Fe8Rh3Pd2Ni3 in Amm2 | PBEsol | average DOS within approximately ±0.4 eV of the Fermi level 1.042 states/eV per atom | spin polarization near the Fermi level -15.23 % | largest on-site spin moment 2.793 μ_B
Ge4SO7 in R3 | HSE06 | theoretical electronic band gap 1.49 eV
CsCl-type ScSb | HSEsol | theoretical electronic band gap 0.00 eV
BaIrF6 in R-3m, uniaxial [11-20] strain of +3% | SevenNet-0 (machine-learned potential) | cell volume per atom 15.8 Å³/atom; vs measured: unstrained BaIrF6 (R-3): volume = 14.38 Å³/atom (293 K, diffraction)
LiH2OCl in Pmma | LDA | enthalpy of formation -1.68 eV/atom; vs measured: LiH2OCl (phase not stated): formation enthalpy = -713 kJ/mol
TaCoGe in P-43m | HSE06 | theoretical electronic band gap 0.00 eV
Na2MgH4 in I4/mmm | AM05 (remark: doubtful) | hole conductivity effective mass (directional harmonic mean) 0.982 mₑ
NiAgPd2In2 in P3m1 | RPA@r2SCAN (remark: doubtful: it includes the strain energy of another functional's geometry) | enthalpy of formation -0.35 eV/atom
3R delafossite YCuO2, +1.2% isotropic strain within the (10-10) plane | LDA | theoretical minimum direct band gap 2.772 eV
Sr2Pt6Sn in C2/m, with the lattice vectors of Sr2Ni6Sn | r²SCAN | average DOS within approximately ±0.2 eV of the Fermi level 0.281 states/eV per atom
BeMnTe2 in I-42d | HLE17 | hole conductivity effective mass (directional harmonic mean) 0.619 mₑ | largest on-site spin moment 4.439 μ_B
SrPtCl6 in R-3m | rVV10 | enthalpy of formation -1.37 eV/atom